- InBi (space group Pm-3m): PET-OMat-S (machine-learned potential) V/N 29.8 Å3/atom; vs expt.: InBi (P4/nmm): volume 29.88 Å³/atom (diffraction)